DFT results

formula  symmetry  experiment  method  remark  result
SrPt2Cu3  P6/mmm  -  SevenNet-l3i5 (machine-learned potential)  -  elastic stiffness c44 53.68 GPa; polycrystalline Poisson's ratio ν (Hill average) 0.333; speed of sound (longitudinal, polycrystalline) 3.963 km/s; transverse elastic wave velocity in the polycrystal 1.983 km/s; Debye temperature ΘD from the average sound velocity 255.1 K
Pt5Cu4  I4/mmm  -  MACE-MPA-0 (machine-learned potential)  -  elastic stiffness c44 82.47 GPa; polycrystalline Poisson's ratio ν (Hill average) 0.357; speed of sound (longitudinal, polycrystalline) 4.138 km/s; transverse elastic wave velocity in the polycrystal 1.949 km/s; Debye temperature ΘD from the average sound velocity 270.0 K
Hg5SSe4  R3m  -  PET-OMat-S (machine-learned potential)  -  elastic stiffness c44 13.05 GPa; polycrystalline Poisson's ratio ν (Hill average) 0.341; speed of sound (longitudinal, polycrystalline) 2.888 km/s; transverse elastic wave velocity in the polycrystal 1.420 km/s; Debye temperature ΘD from the average sound velocity 152.8 K
In3GaAlSb5  R3m  -  PET-OMAD-S (machine-learned potential)  -  elastic stiffness c44 19.91 GPa; polycrystalline Poisson's ratio ν (Hill average) 0.288; Vickers hardness (empirical model) 3.306 GPa; speed of sound (longitudinal, polycrystalline) 3.685 km/s; transverse elastic wave velocity in the polycrystal 2.012 km/s; Debye temperature ΘD from the average sound velocity 209.9 K
Hf4AgZnN2  P-6m2  -  PET-MAD-S 1.6 (machine-learned potential)  -  elastic stiffness c44 44.98 GPa; polycrystalline Poisson's ratio ν (Hill average) 0.300; speed of sound (longitudinal, polycrystalline) 4.290 km/s; transverse elastic wave velocity in the polycrystal 2.294 km/s; Debye temperature ΘD from the average sound velocity 304.4 K
Nb3WMo4  P4/mmm  -  MACE-MPA-0 (machine-learned potential)  -  elastic stiffness c44 59.30 GPa; polycrystalline Poisson's ratio ν (Hill average) 0.351; speed of sound (longitudinal, polycrystalline) 6.172 km/s; transverse elastic wave velocity in the polycrystal 2.953 km/s; Debye temperature ΘD from the average sound velocity 387.3 K
Fe6SbSi  P4/mmm  -  PET-OMat-S (machine-learned potential)  -  elastic stiffness c44 118.6 GPa; polycrystalline Poisson's ratio ν (Hill average) 0.315; speed of sound (longitudinal, polycrystalline) 5.765 km/s; transverse elastic wave velocity in the polycrystal 2.995 km/s; Debye temperature ΘD from the average sound velocity 434.9 K
ordered Hf0.25Zr0.75Br2  R3m  -  SevenNet-0+D3(BJ) (machine-learned potential)  -  elastic stiffness c44 1.94 GPa; polycrystalline Poisson's ratio ν (Hill average) 0.342
CdTl4P4S  R3m  -  PET-OMAD-S (machine-learned potential)  -  elastic stiffness c44 22.37 GPa; polycrystalline Poisson's ratio ν (Hill average) 0.278; speed of sound (longitudinal, polycrystalline) 3.612 km/s; transverse elastic wave velocity in the polycrystal 2.002 km/s; Debye temperature ΘD from the average sound velocity 222.0 K
ordered K2S0.5Te0.5  R-3m  -  PET-OMat-S (machine-learned potential)  -  elastic stiffness c44 8.83 GPa; polycrystalline Poisson's ratio ν (Hill average) 0.286; speed of sound (longitudinal, polycrystalline) 3.414 km/s; transverse elastic wave velocity in the polycrystal 1.868 km/s; Debye temperature ΘD from the average sound velocity 180.7 K
cinnabar-type mercury selenide  P3221  HgSe (F-43m): Poisson's ratio 0.361 (isotropic average of measured elastic constants); HgSe (zincblende, F-43m): Debye temperature 151 K (from elastic constants, low-temperature limit)  PET-OMAD-S (machine-learned potential)  -  elastic stiffness c44 18.03 GPa; polycrystalline Poisson's ratio ν (Hill average) 0.300; speed of sound (longitudinal, polycrystalline) 2.267 km/s; transverse elastic wave velocity in the polycrystal 1.212 km/s; Debye temperature ΘD from the average sound velocity 137.2 K
K2ZnGeCl6  R3  -  GGA-PBEsol  -  elastic stiffness c44 3.55 GPa; polycrystalline Poisson's ratio ν (Hill average) 0.278; speed of sound (longitudinal, polycrystalline) 2.021 km/s; transverse elastic wave velocity in the polycrystal 1.120 km/s; Debye temperature ΘD from the average sound velocity 118.3 K
Zr4AgAl3  I4/mmm  -  PET-OMat-S (machine-learned potential)  -  elastic stiffness c44 76.36 GPa; polycrystalline Poisson's ratio ν (Hill average) 0.342; speed of sound (longitudinal, polycrystalline) 4.947 km/s; transverse elastic wave velocity in the polycrystal 2.425 km/s; Debye temperature ΘD from the average sound velocity 301.4 K
ordered Ba0.5Sr0.5Te  R3m  -  PET-MAD-S 1.6 (machine-learned potential)  -  elastic stiffness c44 20.39 GPa; polycrystalline Poisson's ratio ν (Hill average) 0.272; speed of sound (longitudinal, polycrystalline) 3.367 km/s; transverse elastic wave velocity in the polycrystal 1.883 km/s; Debye temperature ΘD from the average sound velocity 181.5 K
Nb2Si  I4/mcm  -  PET-OMAD-S (machine-learned potential)  -  elastic stiffness c44 87.18 GPa; polycrystalline Poisson's ratio ν (Hill average) 0.311; speed of sound (longitudinal, polycrystalline) 5.690 km/s; transverse elastic wave velocity in the polycrystal 2.980 km/s; Debye temperature ΘD from the average sound velocity 393.6 K
Ga4Al2AsSb5  P3m1  -  GGA-PBEsol  -  elastic stiffness c44 27.44 GPa; polycrystalline Poisson's ratio ν (Hill average) 0.263; Vickers hardness (empirical model) 4.600 GPa; speed of sound (longitudinal, polycrystalline) 4.325 km/s; transverse elastic wave velocity in the polycrystal 2.453 km/s; Debye temperature ΘD from the average sound velocity 268.1 K
AgHg2Ga  R3m  -  PET-MAD-S 1.6 (machine-learned potential)  -  elastic stiffness c44 10.27 GPa; polycrystalline Poisson's ratio ν (Hill average) 0.450; speed of sound (longitudinal, polycrystalline) 2.238 km/s; transverse elastic wave velocity in the polycrystal 0.677 km/s; Debye temperature ΘD from the average sound velocity 83.37 K
YRu6P4  P-6m2  -  PET-OMAD-S (machine-learned potential)  -  elastic stiffness c44 93.11 GPa; polycrystalline Poisson's ratio ν (Hill average) 0.312; speed of sound (longitudinal, polycrystalline) 6.409 km/s; transverse elastic wave velocity in the polycrystal 3.351 km/s; Debye temperature ΘD from the average sound velocity 466.5 K
Sn6S5Se  P-3m1  -  LDA  -  elastic stiffness c44 56.22 GPa; polycrystalline Poisson's ratio ν (Hill average) 0.259; speed of sound (longitudinal, polycrystalline) 4.483 km/s; transverse elastic wave velocity in the polycrystal 2.557 km/s; Debye temperature ΘD from the average sound velocity 295.5 K
Sc3ZrSn2  P-4m2  -  PET-MAD-S 1.6 (machine-learned potential)  -  elastic stiffness c44 47.55 GPa; polycrystalline Poisson's ratio ν (Hill average) 0.245; speed of sound (longitudinal, polycrystalline) 4.909 km/s; transverse elastic wave velocity in the polycrystal 2.852 km/s; Debye temperature ΘD from the average sound velocity 326.2 K
MgAs2  I4122  -  PET-OMAD-S (machine-learned potential)  -  elastic stiffness c44 20.88 GPa; polycrystalline Poisson's ratio ν (Hill average) 0.328
Cd5S3SeTe  R3m  -  Stillinger-Weber (force field)  -  elastic stiffness c44 30.37 GPa; polycrystalline Poisson's ratio ν (Hill average) 0.255; speed of sound (longitudinal, polycrystalline) 4.307 km/s; transverse elastic wave velocity in the polycrystal 2.469 km/s; Debye temperature ΘD from the average sound velocity 272.1 K
Mn2CSb  P63/mmc  -  SevenNet-0 (machine-learned potential)  doubtful: it relaxed to a cell whose proportions differ from the given one's by over 8%  elastic stiffness c44 12.55 GPa; polycrystalline Poisson's ratio ν (Hill average) 0.413; speed of sound (longitudinal, polycrystalline) 4.510 km/s; transverse elastic wave velocity in the polycrystal 1.738 km/s; Debye temperature ΘD from the average sound velocity 255.6 K
BaAuGa2Si  I4mm  -  PET-OMat-S (machine-learned potential)  -  elastic stiffness c44 40.43 GPa; polycrystalline Poisson's ratio ν (Hill average) 0.264; speed of sound (longitudinal, polycrystalline) 3.590 km/s; transverse elastic wave velocity in the polycrystal 2.034 km/s; Debye temperature ΘD from the average sound velocity 238.1 K